Simulation summary

When orthorhombic As$_2$Ca$_2$OSr$_2$ (#44) is calculated with r2SCAN, the computed band gap E$_g$ is 1.5 eV.

As measured, unstrained ZrO2 (tetragonal, P42/nmc) has a band gap of 5.8 eV. When ZrO2 (P42/nmc) (+1.5% biaxial strain in the (001) plane) is calculated with PBE0@PBE, the computed band gap E$_g$ is 6.5 eV.

When tetragonal O$_6$Sr$_2$TiZr (#87) is calculated with WC, the enthalpy of formation is -3.5 eV per atom.

We ran PBE on rhombohedral Al$_2$InO$_6$Y (#155) (biaxially strained by -3% in the (0001) plane) and found that its strain energy is 29.35 meV/atom and its mean biaxial stress (tension positive) is -15.62 GPa.

We ran PBE on tetragonal Cd$_5$S$_2$SeTe$_2$ (#119) (-2.4% axial strain in the [001] direction) and found that its a-axis length is 4.489 Å, its lattice parameter c is 30.34 Å, its mass density is 5.218 g cm⁻³, its nearest-neighbor distance averaged over all atoms is 2.683 Å, its shortest Te–neighbor distance in the first coordination shell is 2.829 Å and its longest Te bond length in the first coordination shell is 2.829 Å.

Experimentally, Si3N4 (amorphous) has an electron mass of 0.5 m_e (film, approximate value). We ran PBEsol+D3(BJ) on beta-Si3N4 (P63/m) (-3% uniaxial strain along [1-100]) and found that its m$_e$* is 0.49 m_e.

When a 2D sheet of Hf$_2$PtS$_5$Se (uniaxial strain of +1% in the sheet plane, transverse to the shortest primitive vector) is calculated with PBE (remark: doubtful), the IP is 5.9 eV.

Measurements on O3PbSn (Fd-3m) find a band gap of 2.8 eV (powder, UV-vis diffuse reflectance). We ran B3PW91 on cubic perovskite O$_3$PbSn (#221) and found that its computed band gap E$_g$ is 3.0 eV.

We ran MACE-MPA-0+D3(BJ) (machine-learned potential) on rhombohedral GeMgN$_2$ (#166) ((0001) plane strained biaxially by +2%, remaining dimensions unchanged) and found that its strain energy is 12.48 meV/atom and its mean biaxial stress (tension positive) is 9.901 GPa.

Experiment gives unstrained BN (F-43m) a volume of 5.91 Å³/atom (diffraction). We ran PBE+D4 on zinc-blende BN (biaxially strained by -2% in the (001) plane) and found that its V/N is 6 A^3/atom.

In experiments on GaTe0.5Se0.5 (alloy, monoclinic, C2/m), the band gap is 1.8 eV (nanostructure, photoluminescence). When Ga2TeSe (P-3m1) is calculated with HSE06, the computed minimum direct band gap is 1.147 eV.

When a sheet of MgZnCl4 is calculated with HSE06@PBE, the computed minimum direct band gap is 6.070 eV.